Computed values

Formula, Symmetry, Case, measured, Theory, Cell volume per atom [Å3/atom]
Zr4Te3Se, C2, -, -, r²SCANh, 23.1
AsP, P-3m1, under 2 GPa pressure, -, rVV10, 22.0
Ag2In, Immm, -, -, GGA-PBEsol, 18.4
InAl2P3, Imm2, +1.2% biaxial strain parallel to (001), -, GGA-PBEsol, 22.1
Ti3TaC2As2, P3m1, -, -, GGA-PBEsol, 13.2
CdO, R3m, +2% uniaxial strain along [0001], unstrained CdO (Fm-3m): volume 12.94 Å³/atom (diffraction), r²SCAN, 16.4
Ti2Ir, I4/mcm, -, -, PET-MAD-S 1.6 (machine-learned potential), 16.7
Zn2GeSiN4, I-4, -, -, DFT-LDA, 10.4
fergusonite LaNbO4, -, -1.2% biaxial strain parallel to (001), unstrained LaNbO4 (C2/c): volume 13.95 Å³/atom (diffraction), r²SCAN, 13.8
LaInAl2N4, I-4, -, -, GGA-PBEsol, 13.7
Al2In2GaN5, R-3m, -, -, MACE-MPA-0 (machine-learned potential), 10.5
AuAg3, P63/mmc, -, -, r²SCAN, 17.4